First-principles data

Crystal	Symmetry	System	measured	Functional	Remark	Bulk modulus B0 [GPa]
Rb2Ca2AsSb	P4mm, No. 99	-	-	DFT (LDA)	-	23
GePb4	R-3m, No. 166	-	-	DFT-PBE	-	29
Cs2SiBrI5	I4mm, No. 107	-	-	PET-OMAD-S (machine-learned potential)	-	10
cubic perovskite LaAlO3	-	-	LaAlO3 (R-3c): bulk modulus = 195.8 GPa (average of Carpenter et al.'s measured elastic constants)	DFT-PBE	-	192
WNb3	Pmma, No. 51	-	-	PET-OMAD-S (machine-learned potential)	-	176
CaMgHfGe2	Cmmm	-	-	MACE-MPA-0 (machine-learned potential)	-	79
bcc Ta	-	-	bulk modulus = 196 GPa (bcc)	DFT-PBE	-	195
NiRu2	I4/mmm, No. 139	-	-	MACE-MPA-0 (machine-learned potential)	-	251
marcasite RuP2	-	-	-	PET-MAD-S 1.6 (machine-learned potential)	-	135
ScAuAl	F-43m	-	-	MACE-MPA-0 (machine-learned potential)	-	68
Li5NaCl6	C2/m	-	-	PET-MAD-S 1.6 (machine-learned potential)	-	34
Mn3Fe8Co	R32	-	-	PET-OMat-S (machine-learned potential)	-	175
ScAlO3	R3m, No. 160	-	ScAlO3 (orthorhombic perovskite, Pnma): bulk modulus = 218 GPa (298 K)	DFT-PBEsol	-	206
TaNb4N5	Cm, No. 8	-	-	PET-MAD-S 1.6 (machine-learned potential)	-	267
Fe5Co4Pt2Ni3	P4mm, No. 99	-	-	SevenNet-l3i5 (machine-learned potential)	doubtful: it relaxed to a cell whose proportions differ from the given one's by over 8%	160
SnPb3Ge4	P-43m, No. 215	-	-	MACE-MPA-0 (machine-learned potential)	-	32
PbRuO3	Pm-3m, No. 221	-	PbRuO3 (orthorhombic perovskite Pbnm, Pnma): bulk modulus = 189.8 GPa (powder, 300 K, synchrotron XRD in diamond anvil cell)	DFT (LDA)	doubtful	219
InBPAs	Pmm2	-	-	DFT-PBEsol	-	90
CoPd3Si4	Pm	-	-	PET-OMat-S (machine-learned potential)	-	154
Na6S5O	P3	-	-	MACE-MPA-0 (machine-learned potential)	-	27
Zn2SSe	R-3m, No. 166	-	-	SevenNet-0 (machine-learned potential)	-	82
V4HCl	P-1, No. 2	-	-	PET-OMat-S (machine-learned potential)	-	112
Fe3MnPt3Ni5	Pmmm, No. 47	-	-	MACE-MPA-0 (machine-learned potential)	-	205
BaK2S2	P-3m1, No. 164	using the BaAg2S2 cell parameters	-	DFT-PBEsol	-	102
In2NP	P3m1, No. 156	-	-	DFT-PBE	-	76
Ga4P3As	Amm2, No. 38	-	-	MACE-MPA-0+D3(BJ) (machine-learned potential)	-	83
InAlAsP	Pmn21, No. 31	-	-	PET-OMat-S (machine-learned potential)	-	63
SrPt2	Fd-3m, No. 227	using the BaPt2 cell parameters	-	DFT (r2SCAN)	-	88
TaTiMo2	Cmm2, No. 35	-	-	MACE-MPA-0 (machine-learned potential)	-	201
MnFeCoNi9	Amm2	-	-	PET-OMat-S (machine-learned potential)	-	177
ZrNb2Si3O12	P1, No. 1	-	-	SevenNet-l3i5+D3(BJ) (machine-learned potential)	-	37
Ni	Fm-3m, No. 225	-	bulk modulus = 183 GPa (polycrystal, 293 K)	DFT-PBEsol	-	232